First-principles data

CdI2-type germanium diiodide, at the r2SCAN+rVV10 geometry by PBE0 => calculated VBM–CBM gap 3.22 eV; vs lab value: band gap 2.59 eV (optical measurement)
Ni3Sn-type Sc3In by r²SCAN => v_L 5.27 km/s, transverse sound velocity 3.09 km/s, T_Debye 357 K; vs lab value: Debye temperature 343 K (from elastic constants, sound velocity)
ferroelectric LiNbO3 [R3c] by r2SCAN+D4 => calculated VBM–CBM gap 4.01 eV; vs lab value: band gap 4.0 eV (approximate)
CaBi2 [Cmcm] by PBE => v_L 2.78 km/s, transverse sound velocity 1.49 km/s, T_Debye 155 K; vs lab value: Debye temperature 157 K (orthorhombic ZrSi2 type, single crystal, calorimetric, low-temperature specific heat in 500 Oe)
AuCu3-type TmPt3 by PBE+D3 => ΔH_f -1.08 eV/atom; vs lab value: formation enthalpy -0.944 eV per atom (give or take 0.022, by direct synthesis calorimetry)
potassium nonahydridorhenate [P-62m], r²SCAN-relaxed geometry by HSE06 => calculated VBM–CBM gap 6.45 eV
Magnéli phase V5O9 by revPBE => spin magnetic moment of V 1.28 μB
Na6Si3OS8 [P21/c] by SCAN => average volume per atom 21.5 Å³ per atom
titanium silicon carbide [P63/mmc] by AM05 => shear modulus (isotropic average) 152 GPa, E_iso 363 GPa, ν (polycrystalline) 0.196, elastic tensor component C11 390 GPa, elastic tensor component C12 94.3 GPa, elastic tensor component C13 112 GPa; vs lab value: shear modulus 143.8 GPa (polycrystal, 298 K, resonant ultrasound spectroscopy), Young's modulus 320 GPa, Poisson's ratio 0.2 (298 K)
cubic lanthanum oxide [Ia-3] by optB86b-vdW => calculated smallest direct gap 3.60 eV; vs lab value: La2O3 (C-form, Ia-3): optical gap 5.6 eV (film, onset of strong absorption, UV absorption edge)
orthorhombic neodymium orthoferrite by optB88-vdW (remark: 4f moments left out) => spin magnetic moment of Fe 3.53 μB; vs lab value: ordered moment 4.57 μB (for Fe, 43 K)
magnesium tetraboride [Pnma] by PET-OMATPES (a learned potential that was trained on r2SCAN), at its own relaxed structure and not DFT's => ΔH_f -0.15 eV/atom; vs lab value: formation enthalpy -105.1 kJ/mol (298 K)
K2FeGe3Se8 [P21] by PBEsol => spin magnetic moment of Fe 3.02 μB
lanthanum calcium oxyborate [Cm] by BLYP => calculated smallest direct gap 4.30 eV
D022 titanium trialuminide by PBE => ΔH_f -0.40 eV/atom; vs lab value: formation enthalpy -146.4 kJ/mol (DO22, 298 K)
cesium hydroxide [Cmc21] by MACE-MPA-0 (a learned potential that was trained on PBE), at its own relaxed structure and not DFT's => ΔH_f -1.24 eV/atom; vs lab value: CsOH (Cmcm): formation enthalpy -100.2 kcal/mol (298 K)